NbCoAl (Amm2) / PBEsol / volume: 13.7 Å³ per atom
α-MoB2 / BLYP / volume: 9.2 Å³ per atom [observed: volume = 8.27 Å³/atom (diffraction)]